Calculated properties

## Al3B3N5P (Amm2)
rev-vdW-DF2 results
lattice constant a: 6.384 Å
lattice constant b: 2.975 Å
lattice constant c: 15.64 Å
density: 2.398 g/cm³
mean distance to the nearest neighbour: 1.613 Å

## Ni3Sn2Sb2 (Cm), +2% biaxial strain in the (001) plane, other dimensions held
DFT (PBE) results
calculated band gap: 0.0 eV

## ordered CsIn0.5Al0.5H3 (Fm-3m, #225)
HSE03 results
calculated band gap: 0.7 eV

## LaAlTa2O8 (C2), -1% biaxial strain in the (100) plane
hybrid DFT (HSE06) results
calculated smallest direct gap: 4.998 eV

## InScAl4N6 (P3m1, #156)
hybrid DFT (HSE06) results
calculated band gap: 2.8 eV

## β-silicon nitride, under biaxial strain of -2.4% in the (10-10) plane, other dimensions fixed
non-SCC DFTB (tight binding) results
energy relative to the unstrained cell: 29.11 meV/atom
mean in-plane stress, positive in tension: -19.47 GPa

## VSnS4 (Cmmm, #65), at 2 GPa
AM05 results
net moment: 0.2 μB per atom

## ordered Mg0.5Zn0.5SnO3 (Cm, #8)
MACE-MPA-0+D3(BJ) (machine-learned potential) results
remark: without LO-TO splitting
top optical phonon: 647 cm⁻¹

## Ta4MoS10, two-dimensional structure, in-plane strain: +3.2%, biaxial
DFT (LDA) results
work function: 6.3 eV

## AgInAsCl (I212121, #24), biaxial ε∥ = -1%, (001) plane
optB88-vdW results
volume: 28 Å³ per atom

## zinc-blende aluminum phosphide (F-43m, #216), biaxial ε∥ = +1.2%, (110) plane
GW (G0W0@PBE) results
calculated smallest direct gap: 3.732 eV
measured: unstrained AlP (F-43m): smallest direct gap = 3.62 eV (experimental value from Madelung's handbook)

## ordered AlSeCl0.5Br0.5 (Pmm2, #25)
PBEsol+D3(BJ) results
shear modulus (Hill average): 29.24 GPa
Young's modulus (Hill average): 70.09 GPa
Poisson's ratio (Hill average): 0.198